Calculated properties

With r²SCAN, we obtain for ordered InP0.5As0.5 (F-43m) a directionally averaged hole effective mass (harmonic mean) of 0.094 m_e and an energy relative to the R3m ordering of -0.004 meV/atom.

With LDA, we obtain for ordered In0.25Al0.75As (P2/m) a mean density of states in a window of roughly ±0.2 eV centred on E_F of 0.292 states/eV per atom.

With MACE-MPA-0 (machine-learned potential), we obtain for TaMnCoAl (F-43m) (+1.5% uniaxial strain along [110], other dimensions held) an energy difference ΔE with respect to the unstrained lattice of 3.200 meV/atom and a uniaxial stress σ (positive in tension) of 5.109 GPa.

Experimentally, LiBr (Fm-3m) has a volume of 20.81 Å³/atom (diffraction). With PET-OMAD-S+D3(BJ) (machine-learned potential), we obtain for LiBr (Pm-3m) a mean atomic volume of 19.7 Å³/atom.

In the lab, SnCaO3 (Pm-3m) at ambient pressure shows a volume of 10.97 Å³/atom (diffraction). Calculations on cubic perovskite SnCaO3 (Pm-3m) (under 1.5 GPa) with r²SCAN yield a mean atomic volume of 12.9 Å³/atom.

Calculations on YCl3 (P63/m) (under uniaxial strain of -2.4% in the [0001] direction) with rSCAN yield a computed band gap E_g of 4.38 eV.

Calculations on VNbO4 (Cmmm) (+2.25% biaxial strain parallel to (001)) with PBEsol (remark: not the ground state) yield a total magnetic moment per atom of 0.00 Bohr magnetons per atom.

With GFN1-xTB (tight binding), we obtain for ordered Zr0.25Ti0.75O2 (Cm) (remark: doubtful) a conduction-band effective mass of 3.05 m_e.

With WC, we obtain for NbWTaP3 (P3m1) a mean density of states in a window of roughly ±0.2 eV centred on E_F of 0.352 states/eV per atom.

Calculations on CaH2 (Fm-3m) (at 1.5 GPa) with vdW-DF-C09 (remark: without LO-TO splitting) yield a highest optical phonon frequency at Γ of 1001 1/cm.

When GeS (Pnma) at ambient pressure is measured, the volume is 20.48 Å³/atom (diffraction). With PET-OMat-S (machine-learned potential), we obtain for rock-salt GeS (under 5 GPa) a mean atomic volume of 18.8 Å³/atom.

Calculations on AlGa2P3 (P3m1) (+2.4% biaxial strain parallel to (0001)) with r²SCAN yield a mean atomic volume of 21.1 Å³/atom.

With RPBE, we obtain for C5Si7 (Cm) a mean density of states in a window of roughly ±0.4 eV centred on E_F of 0.165 states/eV per atom.

With rev-vdW-DF2, we obtain for Ge2SbAuTe5 (P3m1) (+1% biaxial strain in the (0001) plane) a mean density of states in a window of roughly ±0.2 eV centred on E_F of 0.605 states/eV per atom and an energy difference ΔE with respect to the unstrained lattice of 1.224 meV/atom.

Experimentally, InSb (F-43m) has a volume of 33.85 Å³/atom (diffraction). Calculations on InSb (Pa-3) with CHGNet 0.3.0 (machine-learned potential) yield a mean atomic volume of 33.7 Å³/atom.

Calculations on RbGaCuP2 (P-4m2) with PET-MAD-S 1.6 (machine-learned potential) yield an E_f of -0.26 eV per atom.